DFT results

Experiment gives Pd2In3 (P-3m1) a formation enthalpy of -285 kJ/mol (300 K, high-temperature direct drop calorimetry). When the Pd-In compound Pd2In3 (space group P-3m1) is calculated with DFT (r2SCAN), the formation energy from the elements is -0.56 eV atom⁻¹. We ran HSE06+D3 on CaMgAsI (space group R-3m) and found that its cell volume per atom is 27.9 Å³ per atom. We ran r²SCAN+rVV10, for the best-conducting or the mean polarisation on Y2SnTe5Se2 (space group Cmcm) (remark: above a zero of ε1 at 3.58 eV that is too damped to count) and found that its energy ħω_pl of the lowest plasma resonance (highest-conductivity or mean polarisation) is 16.75 eV. We ran r²SCAN+rVV10 on Ga2GeTe (space group Pmc21) and found that its formation energy from the elements is -0.21 eV atom⁻¹.